CoHC5O4 (C2/m): theory against experiment

### Volume
| source | value | notes |
|---|---|---|
| r2SCAN meta-GGA | 9.92 Å³/atom | calculated |
| experiment | 10.00 Å³/atom | 100 K, diffraction |
| experiment | 10.00 Å³/atom | 150 K, diffraction |